According to HSE06, NaLi₅F₆ [C2/m] has a volume per atom of 8.9 Å³/atom.

According to HSE06, ordered Mg₀.₅Zn₀.₅O [P4/mmm] has a computed minimum direct energy gap of 4.70 eV. Measurements on Mg0.5Zn0.5O (alloy, P63mc) find a band gap of 4.5 eV (film).